Task: estimate the r²SCAN result for WH<sub>2</sub> (P6<sub>3</sub>mc).
Answer: highest Γ-point phonon frequency without LO–TO splitting 1628 cm-1, lowest optical phonon frequency 137 cm-1 and H vibrational wavenumber (in phase with its own images) 1232 cm-1

Q: What does r²SCAN give for YBi2O4Br (P4/mmm)?
A: The highest Γ-point phonon frequency without LO–TO splitting is 543 cm-1, the wavenumber of the most intense Raman band is 58 cm-1, the differential Raman cross-section per unit volume of the most intense peak above 50 cm⁻¹ is 313.1 10⁻⁹ per cm and steradian, the total Raman dS/dΩ (non-LO modes with ω > 50 cm⁻¹) is 887.0 10⁻⁹ per cm and steradian and the contribution of the strongest Raman mode to the total peak area above 50 cm⁻¹ (without longitudinal optical modes) is 35 %.

Task: estimate the PBEsol result for Na<sub>2</sub>Zn<sub>2</sub>AsP (P-6m2).
Answer: highest Γ-point phonon frequency without LO–TO splitting 311 cm-1

Task: estimate the r2SCAN+rVV10 result for alpha-MgCl2 (R-3m).
Answer: highest Γ-point phonon frequency without LO–TO splitting 350 cm-1, wavenumber of the most intense Raman band in the 120–400 cm⁻¹ region 247 cm-1, Raman efficiency of the most intense line between 120 and 400 cm⁻¹ 96.9 10⁻⁹ per cm and steradian, combined scattering efficiency of all Raman peaks from 120 to 400 cm⁻¹ (longitudinal optical phonons omitted) 103.9 10⁻⁹ per cm and steradian and fraction of the full spectrum's integrated Raman intensity due to the strongest line from 120 to 400 cm⁻¹ 93 %

Measurements on AgAlO2 (3-layer polytype, R-3m) find a highest zone-centre phonon of 711 cm⁻¹ (powder, Raman).
Q: What does r²SCAN give for beta-AgAlO<sub>2</sub>?
A: The highest Γ-point phonon frequency without LO–TO splitting is 870 cm-1, the position of the strongest IR band is 847 cm-1, the relative contribution of the strongest band to the total infrared intensity is 16 %, the maximum IR mode intensity is 360 km/mol per formula unit and the volume-normalised total infrared band strength is 44.89 km/mol per Å³.

Task: estimate the r²SCAN result for PaNi4InH (F-43m).
Answer: highest Γ-point phonon frequency without LO–TO splitting 1264 cm-1, lowest optical phonon frequency 53 cm-1 and H vibrational wavenumber (in phase with its own images) 1253 cm-1

Q: What does r²SCAN give for double perovskite NaLa<sub>2</sub>TaO<sub>6</sub>?
A: The highest Γ-point phonon frequency without LO–TO splitting is 737 cm-1, the wavenumber of the most intense Raman band in the 700–1400 cm⁻¹ region is 733 cm-1, the Raman efficiency of the most intense line between 700 and 1400 cm⁻¹ is 62.3 10⁻⁹ per cm and steradian, the combined scattering efficiency of all Raman peaks from 700 to 1400 cm⁻¹ (longitudinal optical phonons omitted) is 64.3 10⁻⁹ per cm and steradian and the fraction of the full spectrum's integrated Raman intensity due to the strongest line from 700 to 1400 cm⁻¹ is 9 %.

Task: estimate the r²SCAN result for MoO<sub>2</sub>Cl<sub>2</sub>·H<sub>2</sub>O (Pmn2<sub>1</sub>).
Answer: highest Γ-point phonon frequency without LO–TO splitting 3742 cm-1, wavenumber of the most intense Raman band in the 700–1400 cm⁻¹ region 772 cm-1, Raman efficiency of the most intense line between 700 and 1400 cm⁻¹ 2240.1 10⁻⁹ per cm and steradian, combined scattering efficiency of all Raman peaks from 700 to 1400 cm⁻¹ (longitudinal optical phonons omitted) 2804.0 10⁻⁹ per cm and steradian and fraction of the full spectrum's integrated Raman intensity due to the strongest line from 700 to 1400 cm⁻¹ 49 %

Q: What does r2SCAN+rVV10 give for LiCaAs (P4/nmm)?
A: The highest Γ-point phonon frequency without LO–TO splitting is 419 cm-1, the wavenumber of the most intense Raman band is 366 cm-1, the differential Raman cross-section per unit volume of the most intense peak above 50 cm⁻¹ is 348.1 10⁻⁹ per cm and steradian, the total Raman dS/dΩ (non-LO modes with ω > 50 cm⁻¹) is 1392.5 10⁻⁹ per cm and steradian and the contribution of the strongest Raman mode to the total peak area above 50 cm⁻¹ (without longitudinal optical modes) is 25 %.

Task: estimate the r²SCAN result for KBrO<sub>3</sub> (R3m).
Answer: highest Γ-point phonon frequency without LO–TO splitting 800 cm-1, wavenumber of the most intense Raman band in the 120–400 cm⁻¹ region 165 cm-1, Raman efficiency of the most intense line between 120 and 400 cm⁻¹ 95.4 10⁻⁹ per cm and steradian, combined scattering efficiency of all Raman peaks from 120 to 400 cm⁻¹ (longitudinal optical phonons omitted) 153.1 10⁻⁹ per cm and steradian and fraction of the full spectrum's integrated Raman intensity due to the strongest line from 120 to 400 cm⁻¹ 11 %

Q: What does r2SCAN+rVV10 give for K2UO4 (I4/mmm)?
A: The highest Γ-point phonon frequency without LO–TO splitting is 691 cm-1, the position of the strongest IR band is 473 cm-1, the relative contribution of the strongest band to the total infrared intensity is 64 %, the maximum IR mode intensity is 4272 km/mol per formula unit and the volume-normalised total infrared band strength is 54.43 km/mol per Å³.

Q: What does r²SCAN give for ScFe<sub>4</sub>Si<sub>2</sub> (Pnnm)?
A: The highest Γ-point phonon frequency without LO–TO splitting is 424 cm-1, the lowest optical phonon frequency is 149 cm-1 and the Sc vibrational wavenumber (in phase with its own images) is 206 cm-1.

Task: estimate the r²SCAN result for LaIn<sub>3</sub> (Pm-3m).
Answer: highest Γ-point phonon frequency without LO–TO splitting 143 cm-1, lowest optical phonon frequency 69 cm-1 and La vibrational wavenumber (in phase with its own images) 109 cm-1

Task: estimate the r²SCAN result for Tl<sub>2</sub>Hg(SeO<sub>3</sub>)<sub>2</sub> (R-3m).
Answer: highest Γ-point phonon frequency without LO–TO splitting 791 cm-1, wavenumber of the most intense Raman band in the 700–1400 cm⁻¹ region 791 cm-1, Raman efficiency of the most intense line between 700 and 1400 cm⁻¹ 302.4 10⁻⁹ per cm and steradian, combined scattering efficiency of all Raman peaks from 700 to 1400 cm⁻¹ (longitudinal optical phonons omitted) 302.4 10⁻⁹ per cm and steradian and integrated intensity of the strongest Raman peak between 700 and 1400 cm⁻¹ relative to the total above 50 cm⁻¹ (LO modes excluded) 20 %

Task: estimate the r2SCAN+rVV10 result for In<sub>2</sub>(C<sub>2</sub>O<sub>4</sub>)(SeO<sub>3</sub>)<sub>2</sub>·4H<sub>2</sub>O (P-1).
Answer: highest Γ-point phonon frequency without LO–TO splitting 3709 cm-1, wavenumber of the most intense Raman band in the 700–1400 cm⁻¹ region 860 cm-1, Raman efficiency of the most intense line between 700 and 1400 cm⁻¹ 77.4 10⁻⁹ per cm and steradian, combined scattering efficiency of all Raman peaks from 700 to 1400 cm⁻¹ (longitudinal optical phonons omitted) 152.7 10⁻⁹ per cm and steradian and fraction of the full spectrum's integrated Raman intensity due to the strongest line from 700 to 1400 cm⁻¹ 12 %

Task: estimate the r²SCAN result for TiCrB4 (Immm).
Answer: highest Γ-point phonon frequency without LO–TO splitting 916 cm-1, lowest optical phonon frequency 274 cm-1 and RMS phonon frequency 571 cm-1

Task: estimate the r2SCAN+rVV10 result for CsPCl6 (C2/c).
Answer: highest Γ-point phonon frequency without LO–TO splitting 466 cm-1, wavenumber of the most intense Raman band in the 120–400 cm⁻¹ region 343 cm-1, Raman efficiency of the most intense line between 120 and 400 cm⁻¹ 678.1 10⁻⁹ per cm and steradian, combined scattering efficiency of all Raman peaks from 120 to 400 cm⁻¹ (longitudinal optical phonons omitted) 990.6 10⁻⁹ per cm and steradian and fraction of the full spectrum's integrated Raman intensity due to the strongest line from 120 to 400 cm⁻¹ 64 %

Q: What does r²SCAN give for CaTi(BO3)2 (R-3)?
A: The highest Γ-point phonon frequency without LO–TO splitting is 1227 cm-1, the wavenumber of the most intense Raman band in the 120–400 cm⁻¹ region is 394 cm-1, the Raman efficiency of the most intense line between 120 and 400 cm⁻¹ is 161.6 10⁻⁹ per cm and steradian, the combined scattering efficiency of all Raman peaks from 120 to 400 cm⁻¹ (longitudinal optical phonons omitted) is 199.1 10⁻⁹ per cm and steradian and the fraction of the full spectrum's integrated Raman intensity due to the strongest line from 120 to 400 cm⁻¹ is 26 %.

Task: estimate the r²SCAN result for tetragonal LaOCl (P4/nmm).
Answer: highest Γ-point phonon frequency without LO–TO splitting 464 cm-1, wavenumber of the most intense Raman band in the 120–400 cm⁻¹ region 318 cm-1, Raman efficiency of the most intense line between 120 and 400 cm⁻¹ 145.1 10⁻⁹ per cm and steradian, combined scattering efficiency of all Raman peaks from 120 to 400 cm⁻¹ (longitudinal optical phonons omitted) 259.2 10⁻⁹ per cm and steradian and fraction of the full spectrum's integrated Raman intensity due to the strongest line from 120 to 400 cm⁻¹ 33 %

Task: estimate the r²SCAN result for KZnAs (P6<sub>3</sub>/mmc).
Answer: highest Γ-point phonon frequency without LO–TO splitting 241 cm-1, wavenumber of the most intense Raman band 241 cm-1, differential Raman cross-section per unit volume of the most intense peak above 50 cm⁻¹ 8349.7 10⁻⁹ per cm and steradian, total Raman dS/dΩ (non-LO modes with ω > 50 cm⁻¹) 8349.7 10⁻⁹ per cm and steradian and fraction of the total integrated Raman intensity in the strongest peak 100 %

Task: estimate the r²SCAN result for LaPd2Bi2 (P4/nmm).
Answer: highest Γ-point phonon frequency without LO–TO splitting 175 cm-1 and lowest optical phonon frequency -39 cm-1

Q: What does r²SCAN give for YIr3Ga2 (P6mm)?
A: The highest Γ-point phonon frequency without LO–TO splitting is 291 cm-1, the lowest optical phonon frequency is 56 cm-1 and the Y vibrational wavenumber (in phase with its own images) is 100 cm-1.

Q: What does r²SCAN give for LiMgBS<sub>3</sub> (P6<sub>3</sub>22)?
A: The highest Γ-point phonon frequency without LO–TO splitting is 810 cm-1, the wavenumber of the most intense Raman band in the 120–400 cm⁻¹ region is 264 cm-1, the Raman efficiency of the most intense line between 120 and 400 cm⁻¹ is 68.3 10⁻⁹ per cm and steradian, the combined scattering efficiency of all Raman peaks from 120 to 400 cm⁻¹ (longitudinal optical phonons omitted) is 129.4 10⁻⁹ per cm and steradian and the fraction of the full spectrum's integrated Raman intensity due to the strongest line from 120 to 400 cm⁻¹ is 24 %.

Task: estimate the r²SCAN result for MgAlGe (P4/nmm).
Answer: highest Γ-point phonon frequency without LO–TO splitting 315 cm-1, lowest optical phonon frequency 80 cm-1 and RMS phonon frequency 192 cm-1

Measurements on NiSi (Pnma) find a highest zone-centre phonon of 398 cm⁻¹ (film, Raman scattering at room temperature).
Q: What does r²SCAN give for B31 NiSi?
A: The highest Γ-point phonon frequency without LO–TO splitting is 414 cm-1, the lowest optical phonon frequency is 159 cm-1 and the RMS phonon frequency is 276 cm-1.

Q: What does r2SCAN+rVV10 give for CsInBr<sub>4</sub> (Pnma)?
A: The highest Γ-point phonon frequency without LO–TO splitting is 249 cm-1, the wavenumber of the most intense Raman band in the 120–400 cm⁻¹ region is 200 cm-1, the Raman efficiency of the most intense line between 120 and 400 cm⁻¹ is 390.2 10⁻⁹ per cm and steradian, the combined scattering efficiency of all Raman peaks from 120 to 400 cm⁻¹ (longitudinal optical phonons omitted) is 476.9 10⁻⁹ per cm and steradian and the fraction of the full spectrum's integrated Raman intensity due to the strongest line from 120 to 400 cm⁻¹ is 34 %.

Task: estimate the r²SCAN result for Lu<sub>6</sub>YOs<sub>3</sub> (P4mm).
Answer: highest Γ-point phonon frequency without LO–TO splitting 187 cm-1, lowest optical phonon frequency 23 cm-1 and Y vibrational wavenumber (in phase with its own images) 128 cm-1

Q: What does r2SCAN+rVV10 give for Ti<sub>2</sub>O<sub>3</sub>(SO<sub>4</sub>) (F222)?
A: The highest Γ-point phonon frequency without LO–TO splitting is 1120 cm-1, the wavenumber of the most intense Raman band in the 120–400 cm⁻¹ region is 191 cm-1, the Raman efficiency of the most intense line between 120 and 400 cm⁻¹ is 156.0 10⁻⁹ per cm and steradian, the combined scattering efficiency of all Raman peaks from 120 to 400 cm⁻¹ (longitudinal optical phonons omitted) is 319.8 10⁻⁹ per cm and steradian and the fraction of the full spectrum's integrated Raman intensity due to the strongest line from 120 to 400 cm⁻¹ is 2 %.

Q: What does r2SCAN+rVV10 give for RbCd<sub>4</sub>Sb<sub>3</sub> (P4/mmm)?
A: The highest Γ-point phonon frequency without LO–TO splitting is 154 cm-1 and the lowest optical phonon frequency is -16 cm-1.

Q: What does r2SCAN+rVV10 give for Cs<sub>2</sub>CdI<sub>2</sub>Cl<sub>2</sub> (I4/mmm)?
A: The highest Γ-point phonon frequency without LO–TO splitting is 188 cm-1, the relative contribution of the strongest band to the total infrared intensity is 35 %, the maximum IR mode intensity is 244 km/mol per formula unit and the volume-normalised total infrared band strength is 2.65 km/mol per Å³.

Q: What does r²SCAN give for RbLiWO<sub>4</sub> (I-4)?
A: The highest Γ-point phonon frequency without LO–TO splitting is 963 cm-1, the wavenumber of the most intense Raman band in the 700–1400 cm⁻¹ region is 963 cm-1, the Raman efficiency of the most intense line between 700 and 1400 cm⁻¹ is 88.5 10⁻⁹ per cm and steradian, the combined scattering efficiency of all Raman peaks from 700 to 1400 cm⁻¹ (longitudinal optical phonons omitted) is 102.7 10⁻⁹ per cm and steradian and the fraction of the full spectrum's integrated Raman intensity due to the strongest line from 700 to 1400 cm⁻¹ is 44 %.

Task: estimate the r²SCAN result for SiS<sub>4</sub> (I-42d).
Answer: highest Γ-point phonon frequency without LO–TO splitting 636 cm-1, Raman efficiency of the most intense line between 120 and 400 cm⁻¹ 47.6 10⁻⁹ per cm and steradian, combined scattering efficiency of all Raman peaks from 120 to 400 cm⁻¹ (longitudinal optical phonons omitted) 133.6 10⁻⁹ per cm and steradian and fraction of the full spectrum's integrated Raman intensity due to the strongest line from 120 to 400 cm⁻¹ 1 %